Neutral V<sub>Sc</sub> (site 1 of 2) in Sc<sub>6</sub>Ge<sub>2</sub>PTe<sub>3</sub> (C2/m) (36 atoms/cell) was studied in HSE06, where its electronic density of states near the Fermi level (within about 0.4 eV) equals 0.157 states/eV per atom.

Within r2SCAN, a (010) surface slab of Co<sub>2</sub>Ni<sub>3</sub>As<sub>2</sub> (around 11 Å in thickness, indices relative to the ordered structure's axes) (remark: doubtful: the cell isn't fully relaxed) is found to have a calculated E<sub>gap</sub> of 0.00 eV.

Sr<sub>2</sub>MgP<sub>2</sub> (Cmc2<sub>1</sub>) was studied in QSGW, where its calculated E<sub>gap</sub> equals 2.55 eV.

NaMg<sub>2</sub>AlS<sub>4</sub>(100) surface (I-42m) (12.0 Å thick film) was studied in PBEsol, where its CBM depth below vacuum equals 3.95 eV.

Within AM05, Ba<sub>2</sub>LaAg<sub>6</sub>(10-10) surface (P6/mmm) (21.6 Å thick film) (remark: doubtful: it includes the strain energy of another functional's geometry) is found to have an E<sub>surf</sub> of 0.80 J/m².

Neutral V<sub>Ca</sub> in Ca<sub>2</sub>RhIn<sub>8</sub> (P4/mmm) (33-atom simulation cell, with respect to the elemental phases) was studied in PET-MAD-S 1.6 (machine-learned potential), where its ΔE<sub>f</sub> equals 2.01 eV.

CaPd<sub>2</sub>Au<sub>4</sub>(101) surface (I4/mmm) (4.2 Å thick film) was studied in PBEsol, where its E<sub>surf</sub> equals 1.35 J/m².

Within r2SCAN+SOC, the (010) surface of Pb3SnS4 (C2/m) (4.1 Å film) is found to have an ionization potential of 4.99 eV.

Within HSE06, Ti<sub>5</sub>Pt<sub>3</sub>Ni<sub>2</sub>Ge<sub>5</sub> (C2) is found to have a calculated widest band gap in the vicinity of the Fermi level of 1.035 eV and a calculated energy gap between occupied and unoccupied states of 1.035 eV.

CoNiAu<sub>2</sub>Sn<sub>8</sub> (I4/mmm) was studied in HSE06 (remark: doubtful), where its energy of mixing ΔE<sub>mix</sub> (reference states: NiAuSn<sub>4</sub> and CoAuSn<sub>4</sub>, both in space group P4/mmm) equals -0.818 meV/atom.

RuPt8 (I4/mmm) was studied in PET-OMAD-S (machine-learned potential), where its formation energy equals 0.01 eV/atom.

Pd<sub>4</sub>Te (P-42<sub>1</sub>c) was studied in PBEsol, where its lowest optical phonon frequency at Γ (imaginary shown as negative) equals 50.81 cm^-1.

Neutral V<sub>Ca</sub> in CaAgAl<sub>6</sub> (P4/mmm) (32 atoms/cell) was studied in LDA, where its electronic density of states near the Fermi level (within about 0.4 eV) equals 0.291 states/eV per atom.

Within BEEF-vdW, a (11-20) surface slab of Ga<sub>3</sub>AlPSb<sub>3</sub> (thickness ≈ 8 Å, indices referred to the ordered cell, As substituted for the outermost Sb) is found to have a calculated E<sub>gap</sub> of 1.20 eV.

Within N12-SX, the (001) surface of Na3LiWO5 (P-1) (14.1 Å film) is found to have an ionization potential of 5.72 eV.

Within PBEsol, Ga<sub>B</sub> in Hf<sub>2</sub>Ru<sub>6</sub>B (Fm-3m) (1/4 substitution) is found to have an electronic density of states near the Fermi level (within about 0.4 eV) of 1.074 states/eV per atom.

Within TPSS, corundum-type In<sub>2</sub>O<sub>3</sub> (remark: doubtful: it includes the strain energy of another functional's geometry) is found to have a formation energy of -1.62 eV/atom. In experiments on In2O3 (R-3c), the formation enthalpy is -925.92 kJ/mol (α, 298 K).

Within HSE06, Sr substituting for Na in Na3Ca3InP4 (P63mc) (1 in 12) is found to have a calculated energy gap between occupied and unoccupied states of 0.000 eV.

C3NH5Br (P-1) was studied in HSE06+D3, where its cell length a equals 4.589 Å, its b equals 6.065 Å, its lattice parameter c equals 8.550 Å, its density ρ equals 2.075 g/cc, its nearest-neighbor distance averaged over all atoms equals 1.212 Å and its average spacing between adjacent layers equals 4.390 Å. In the lab, it shows a = 4.52, b = 6.13, c = 8.88 Å (single crystal, single-crystal X-ray photographs, on the paper's own axes).

NaZr<sub>2</sub>TiF<sub>11</sub> (C2/m) was studied in PBEsol, where its electronic density of states near the Fermi level (within about 0.4 eV) equals 0.312 states/eV per atom, its near-E<sub>F</sub> spin polarization equals 85.06 % and its largest local spin magnetic moment μ<sub>spin</sub> equals 1.228 Bohr magnetons.

Within HISS, Ti4Mo3 (C2/m) is found to have an electronic density of states near the Fermi level (within about 0.4 eV) of 0.887 states/eV per atom.

Within PET-OMat-S (machine-learned potential), the (010) surface of double perovskite Ca2FeOsO6 (P21/c) (11.0 Å film) is found to have an E<sub>surf</sub> of 1.16 J/m².

Within HSE06, PbCuF<sub>4</sub>(010) surface (C2/m) (5.7 Å thick film) (remark: doubtful: the cells may differ in a second way, such as a distortion that only some of them made, so their differences needn't come from the stated change) is found to have an ionization potential of 8.48 eV.

Li substituting for Ga in Au5AgGa (P4/mmm) (1 in 4) was studied in PET-OMAD-S (machine-learned potential), where its energy of substitution equals -0.14 eV.